| Formula | Symmetry | System | Theory | Remark | Result | expt. |
|---|---|---|---|---|---|---|
| Cu2ZnHfS4 | I-42m | +1.6% biaxial strain in the (001) plane, other dimensions held | HSE12s+SOC | - | theoretical minimum vertical band gap 2.491 eV | - |
| RhAsSe | P213 | on the lattice of RhAsTe | HSE06 | - | theoretical minimum vertical band gap 1.785 eV | - |
| AlGa3N2P2 | Cm | uniaxially strained by -0.75% along [010] | HSE06 | - | theoretical minimum vertical band gap 0.900 eV; strain energy 0.538 meV per atom; stress along the uniaxial loading direction (positive for tension) -1.536 GPa | - |
| strontium thioaluminate | I422 | - | DD-RSH-CAM | - | theoretical minimum vertical band gap 5.744 eV | - |
| Al3ScInN5 | R3m | uniaxially strained by +1.2% along [0001] | r²SCAN | - | theoretical minimum vertical band gap 1.851 eV | - |
| 4H-stannic sulfide | - | pressure: 1.5 GPa | HSE06+D3(BJ) | - | theoretical minimum vertical band gap 2.336 eV | SnS2 (P-3m1) at ambient pressure: smallest direct gap 2.88 eV (optical measurement) |
| cubic perovskite lithium metatantalate | - | - | r²SCAN | - | theoretical minimum vertical band gap 3.654 eV | LiTaO3 (R3c): smallest direct gap 4.9 eV (298 K) |
| CdSiP2 | I-42d | -1.5% biaxial strain in the (001) plane, other dimensions held | HSE06 | - | theoretical minimum vertical band gap 2.056 eV | unstrained CdSiP2 (chalcopyrite, I-42d): smallest direct gap 2.75 eV (300 K, electroreflectance) |
| tin monotelluride | Cmc21 | - | LDA | - | theoretical minimum vertical band gap 0.692 eV | SnTe (NaCl type, Fm-3m): band gap 0.3 eV |
| Cs2H6GeO6 | R-3 | - | r2SCAN0 | - | theoretical minimum vertical band gap 7.065 eV | - |
| AgAlO2 | Pna21 | +2.4% shear strain between [001] and [010] | DD-RSH-CAM | doubtful: differences from other cells or methods may come from unequal k-meshes, smearings or other settings | theoretical minimum vertical band gap 4.272 eV | - |
| Be2SSe | P-4m2 | - | PBEsol | - | theoretical minimum vertical band gap 2.549 eV | - |
| Na3K2H5 | C2/m | - | HSE06 | - | theoretical minimum vertical band gap 4.447 eV; hole effective mass m_h* harmonically averaged over directions 2.010 m0; Voigt–Reuss–Hill shear modulus 13.92 GPa; VRH-averaged elastic modulus E 33.37 GPa; Poisson's ratio (Voigt–Reuss–Hill average) 0.198; aggregate compressional wave velocity V_P 5.055 km s⁻¹ | - |
| CsCl-type potassium hydride | - | - | HSE06 | - | theoretical minimum vertical band gap 4.728 eV | - |
| Ti2ZrO6 | Cm | pressure: 2.5 GPa | HSE06 | - | theoretical minimum vertical band gap 4.764 eV | - |
| ZnLa2BaSe5 | I4/mcm | using the BaLa2ZnS5 cell parameters | B3LYP | - | theoretical minimum vertical band gap 1.984 eV | - |
| Mg2BaAs2O8 | R-3 | pressure: 4.5 GPa | HSE06 | - | theoretical minimum vertical band gap 5.753 eV | - |
| La2CCl2 | P-3m1 | - | HISS | - | theoretical minimum vertical band gap 1.395 eV | - |
| Ba2SeH2 | I4/mmm | +0.5% biaxial strain in the (100) plane | r2SCAN+D3(BJ) | - | theoretical minimum vertical band gap 2.484 eV | - |
| platinum disulphide | P63mc | - | LDA | - | theoretical minimum vertical band gap 0.930 eV | - |
| Cd2PbRb2Se4 | C2/m | uniaxially strained by +2% along [010] | HSE06 | - | theoretical minimum vertical band gap 2.662 eV | - |
| Hg3CdS4 | P-43m | - | HSE06 | - | theoretical minimum vertical band gap 0.782 eV | - |
| TiSi2C3 | I-4m2 | - | HSE06 | - | theoretical minimum vertical band gap 1.698 eV | - |
| BiAgSrBa | F-43m | - | HSE06 | - | theoretical minimum vertical band gap 0.674 eV | - |
| NaH4WNS4 | I-4 | - | GW (G0W0@r2SCAN) | - | theoretical minimum vertical band gap 3.686 eV | - |
| SnCdLi2Br6 | R3 | (10-10) biaxial strain, ε_∥ = +1.5%, ε_⊥ = 0 | HSE06 | - | theoretical minimum vertical band gap 3.478 eV; strain energy 2.024 meV per atom; average in-plane stress (tensile positive) 0.746 GPa | - |
| Tl2O2ClI | Pmm2 | ε_biax = +2.4% in the (001) plane | HSE06+D3(BJ) | - | theoretical minimum vertical band gap 0.886 eV; strain energy 9.337 meV per atom; average in-plane stress (tensile positive) 2.825 GPa | - |
| Al2GaAs3 | I-4m2 | - | optPBE-vdW | - | theoretical minimum vertical band gap 1.046 eV | - |
| CsSrInI6 | P312 | - | r2SCAN+D3(BJ) | - | theoretical minimum vertical band gap 2.311 eV | - |
| InGaAl2P4 | P-42m | - | TM | - | theoretical minimum vertical band gap 1.620 eV | - |
| Al2GaN3 | P-3m1 | pressure: 4 GPa | B3PW91 | - | theoretical minimum vertical band gap 5.984 eV | Al2GaN3 (alloy, P63mc): band gap 4.87 eV (film, optical transmittance and reflectance) |
| bismuth oxytelluride | I4/mmm | - | HSE03 | - | theoretical minimum vertical band gap 1.568 eV | - |